DFT results

ordered Si₀.₂Ge₀.₈ [R3̄m], at a pressure of 4.5 GPa / HSE06 / unit-cell edge length a 3.912 angstrom / c 47.86 angstrom / volumetric mass density 5.005 g/cc / mean nearest-neighbour (NN) spacing 2.388 angstrom / min. Si–1NN distance 2.368 angstrom / maximum first-shell Si–neighbour separation r_max 2.368 angstrom
K₄Au₂PBi [Amm2], under uniaxial strain of +1% in the [100] direction / HSE06 (remark: doubtful) / hole effective mass (harmonic mean over directions) 1.090 m_0
cubic ZrPt₃ / PBEsol / volume per atom 15.9 A^3/atom; vs observed: volume = 15.88 Å³/atom (diffraction)
MnAu₂Sn [Fm3̄m], uniaxially strained by +1.5% along [111], zero transverse strain / MACE-MPA-0 (machine-learned potential) / E_strained − E_unstrained 1.309 meV per atom / stress along the uniaxial loading direction (positive for tension) 1.429 GPa